FrCdCl3 (space group #221); DFT-PBEsol; ΔE_f: -1.5 eV atom⁻¹
Cu2CrScO4 (space group #10), in the Cu2CrGaO4 lattice; HSEsol; largest local magnetic moment (spin contribution): 2.848 μ_B
Sc3Zn2Ga (space group #164), (0001)-plane biaxial strain: -1.6%; PET-OMat-S (machine-learned potential); volume: 18 Å3/atom
vanadium monocarbide (space group #63); PBEsol+DMFT; theoretical band gap: 0.0 eV [experiment: VC (NaCl type, Fm-3m): band gap = 0 eV (a metal, no gap)]
iron diboride (space group #62), at p = 10 GPa; DFT-PBEsol (remark: without LO-TO splitting); top zone-centre optical mode: 973 cm⁻¹
ordered In0.25Ga0.75P0.5As0.5 (space group #115); PET-OMAD-S (machine-learned potential); ΔE_f: -0.3 eV atom⁻¹
VSnS3Se (space group Pm); r2SCAN+D3(BJ)+SOC; net magnetic moment μ: 0.2 Bohr magnetons per atom
Au2ZrAl (space group P4/mmm), on the lattice of Au2AgAl; HISS; theoretical band gap: 0.0 eV
AgCu2SbTe4 (space group #121); DFT-r2SCAN (remark: without LO-TO splitting); top zone-centre optical mode: 172 cm⁻¹
TaPd2 (space group #71); DFT-PBEsol; density of states N(E) averaged over approximately E_F ± 0.2 eV: 0.585 states/eV per atom; mean Fermi speed: 5.261 10⁵ m/s; intraband plasma frequency ω_p (isotropic average): 5.598 eV; (ρλ)_avg over directions: 9.155 10⁻¹⁶ Ω m²
Ba4As2HBr (space group #166), (0001)-plane biaxial strain: +1.5%; SevenNet-0 (machine-learned potential) (remark: without LO-TO splitting); top zone-centre optical mode: 617 cm⁻¹
gallium(III) phosphide (space group #87), at p = 1 GPa; GFN1-xTB (tight binding) (remark: without LO-TO splitting); top zone-centre optical mode: 393 cm⁻¹ [experiment: GaP (F-43m) at ambient pressure: highest zone-centre phonon = 364.8 cm⁻¹ (far-infrared ellipsometry)]
Sn3ZnSe4 (space group Amm2), on the lattice of Cd3ZnSe4; DFT-HSE06; theoretical band gap: 0.0 eV
ScCu4In (space group #216), ε_[001] = +0.8%, uniaxial; DFT-HSE06; lowest optical phonon frequency at Γ (imaginary shown as negative): 100.2 cm⁻¹
As2CuO4 (space group #130); DFT-HSE06 (remark: not the ground state); ΔE_f: -1.0 eV atom⁻¹
TlRhF6 (space group #148); DFT-r2SCAN; lowest optical phonon frequency at Γ (imaginary shown as negative): 129.1 cm⁻¹; average high-frequency dielectric constant: 4.074; polarization-averaged long-wavelength refractive index: 2.018